Calculated properties

Experimentally, unstrained SiO2 (P42/mnm) has a volume of 7.77 Å³/atom (diffraction).
Q: What does PET-OMAD-S (machine-learned potential) give for rutile-type SiO2 (under uniaxial strain of +1% in the [100] direction)?
A: The volume is 7.9 Å³/atom.

Task: estimate the DFT (LDA) result for ScAlN2 [R-3m].
Answer: theoretical smallest direct gap 2.457 eV

Task: estimate the LDA (VWN) result for rhombohedral GeSiC2 [R3m].
Answer: theoretical smallest direct gap 2.022 eV

Task: estimate the DFT-PBEsol result for NbMo2 [P-3m1].
Answer: density 9.881 g/cm³, mean distance to the nearest neighbour 2.735 Å, lattice constant a 4.468 Å, lattice constant c 2.768 Å and mean distance from the Nb site to its 8 nearest neighbours 2.750 Å

Q: What does DFT-PBEsol give for cubic BiPdSe [P213]?
A: The volume is 22.1 Å³/atom.

Q: What does mBJ give for AgRhO2 [R-3m] (on the lattice of NaRhO2)?
A: The mean electron mass is 0.70 m_e.

Q: What does DFT-PBEsol give for NiAs-type ScTe (+2.4% strain along the [0001] axis, no transverse cell relaxation)?
A: The resistivity times mean free path, ρλ (in the basal plane) is 20.50 10⁻¹⁶ Ω m², the resistivity times mean free path, ρλ (along c) is 12.50 10⁻¹⁶ Ω m², the energy relative to the unstrained cell is 4.985 meV/atom and the uniaxial stress, positive in tension is 2.593 GPa.

In experiments on unstrained Ge (Fd-3m), the volume is 22.63 Å³/atom (298 K, diffraction).
Q: What does PW91 give for diamond-cubic Ge [Fd-3m] (-0.75% equibiaxial strain in (001))?
A: The volume is 23.7 Å³/atom.

In experiments on unstrained C (Fd-3m), the volume is 5.67 Å³/atom (diffraction).
Task: estimate the DFT-PBE result for cubic diamond (C) (under uniaxial strain of +0.8% in the [001] direction).
Answer: volume 5.7 Å³/atom

Experiment gives Ca (Fm-3m) at ambient pressure a volume of 43.34 Å³/atom (diffraction).
Q: What does optB88-vdW give for α-Ca (at 1 GPa)?
A: The volume is 38.3 Å³/atom.

In experiments on CdTe (F-43m), the volume is 34.01 Å³/atom (diffraction).
Q: What does DFT-PBEsol give for wurtzite CdTe [P63mc]?
A: The volume is 34.2 Å³/atom.

Task: estimate the HSE06@PBE result for CsRb3H4 [Pm-3m].
Answer: theoretical band gap 3.37 eV